Simulation summary

Compound & Symmetry & System & experiment & Theory & Theoretical band gap [eV] \\
\hline
HfZrS$_{4}$ & P2/m, monoclinic & uniaxially strained by -2% along [010] & - & HSE06+D3 & 1.61 \\
ZrNb3C2N2 & P4/mmm & on the lattice of TiNb3C2N2 & - & HSE06 hybrid DFT & 0.00 \\
Sr$_{2}$PbSe$_{3}$ & P-3m1, trigonal & - & - & vdW-DF-cx & 1.77 \\
Ni$_{2}$CuMg$_{3}$ & P-3m1, trigonal & - & - & HSE06 hybrid DFT & 0.00 \\
TaMoN$_{2}$ & Pmm2, orthorhombic & - & - & r2SCAN meta-GGA & 0.00 \\
RuSbAs & Pmn21 & on the lattice of NiSbAs & - & HSE12 & 0.00 \\
In3Sc2Os & P4/mmm & - & - & vdW-DF3-opt1 & 0.00 \\
Si$_{4}$CGe$_{3}$ & P-4m2, tetragonal & - & - & DFT-LDA & 0.00 \\
In2AlGa2P4As & Cm & - & - & HSE06 hybrid DFT & 1.93 \\
SiP (silicon phosphide) & R-3m, rhombohedral & - & SiP (Cmc21): band gap 1.71 eV & evGW0@PBEsol & 1.00 \\
YAl & Pm-3m & - & - & HSE12s & 0.00 \\
Ba$_{2}$IrCu & R3m, rhombohedral & at 2 gigapascals & - & DFT-LDA & 0.00 \\
Al$_{3}$Au$_{4}$Zn & P4/mmm, tetragonal & - & - & HSE06 hybrid DFT & 0.00 \\
InGa$_{4}$N$_{5}$ & I-4m2, tetragonal & - & InGa4N5 (alloy, P63mc): band gap 2.66 eV (film, 45 nm, band-edge photoluminescence peak) & HSE06 hybrid DFT & 2.17 \\
La$_{2}$Sc$_{3}$P$_{4}$As & Imm2, orthorhombic & +1.6% biaxial strain parallel to (010) & - & HSE06 hybrid DFT & 0.00 \\
Ca$_{4}$AsSeSCl & I-4m2, tetragonal & [100] axis strained by +1%, remaining dimensions unchanged & - & B3LYP & 2.67 \\
Al$_{2}$Sn$_{2}$Se$_{3}$S & Fmm2, orthorhombic & uniaxially strained by -3% along [010] & - & OFR2 & 0.00 \\
Cd$_{2}$ZnTe$_{3}$ & P3m1, trigonal & +1% biaxial strain parallel to (0001) & - & B3LYP & 1.71 \\
Ra$_{4}$SrO$_{5}$ & I4/m, tetragonal & at the lattice parameters of Ba$_{4}$SrO$_{5}$ & - & HSE06 hybrid DFT & 3.09 \\
zinc-blende BeS & F-43m & -2% biaxial strain in the (111) plane & unstrained BeS (F-43m): band gap 5.5 eV & WC & 2.76 \\
Y$_{2}$Sc$_{2}$InN$_{5}$ & Immm, orthorhombic & - & - & HSE06 hybrid DFT & 1.62 \\
2H-MoTe2 & P63/mmc & -2% biaxial strain in the (0001) plane & unstrained MoTe2 (2H, P63/mmc): band gap 1.0 eV & HSE06 hybrid DFT & 1.16 \\
YCuTe$_{2}$ & Cm, monoclinic & - & YCuTe2 (low-temperature trigonal, P-3m1): band gap 0.6 eV (ceramic) & HSE12 & 1.53 \\
LaCoCd$_{5}$ & P4/mmm, tetragonal & - & - & r2SCAN meta-GGA & 0.00 \\